Simulation summary

monoclinic Ge4Si3C (Pm)
functional: DFT (LDA)
density of states within about 0.2 eV of the Fermi level: 0.154 states/eV per atom

hexagonal close-packed Pd
functional: MS2
computed band gap: 0.00 eV
experiment: Pd (phase not stated): band gap 0 eV (a metal, no gap)

trigonal Ga3P2As (P3m1)
functional: GLLB-SC
hole mass (harmonic mean over directions): 0.201 m_e

BC2N (P2221), -2.4% biaxial strain in the (010) plane
functional: DFT-PBEsol
remark: without LO-TO splitting
highest zone-center phonon: 1290 cm⁻¹

tetragonal Nb2ZrPb3O9 (P4mm)
functional: RPBE
computed band gap: 0.00 eV

cubic AlN (F-43m), with the lattice vectors of GaN
functional: hybrid DFT (HSE06)
computed band gap: 4.42 eV
experiment: unstrained AlN (zincblende, F-43m): band gap 5.34 eV

CaB6 (Pm-3m)
functional: DFT-PBE
volume: 10.2 Å³ per atom
experiment: volume 10.17 Å³/atom (diffraction)

orthorhombic Cd5Mg3Y2 (Amm2)
functional: DFT-PBEsol
formation energy: -0.10 eV per atom

Al (Fm-3m), at 6 GPa
functional: r2SCAN+D4
density of states within about 0.2 eV of the Fermi level: 0.320 states/eV per atom
mean Fermi velocity: 15.67 10⁵ m/s

rhombohedral Cd4RbP3 (R-3m), with the lattice vectors of KCd4P3
functional: PET-OMat-S (machine-learned potential)
remark: without LO-TO splitting
highest zone-center phonon: 273 cm⁻¹

monoclinic PtSTe (P2_1/m)
functional: DFT (LDA)
density of states within about 0.4 eV of the Fermi level: 0.307 states/eV per atom

orthorhombic VNbO4 (Cmmm)
functional: DFT-PBE
density: 5.159 g/cm³
mean distance to the nearest neighbour: 2.000 Å
lattice constant a: 6.624 Å
lattice constant b: 6.731 Å
lattice constant c: 3.001 Å
mean distance from the Nb site to its 6 nearest neighbours: 2.011 Å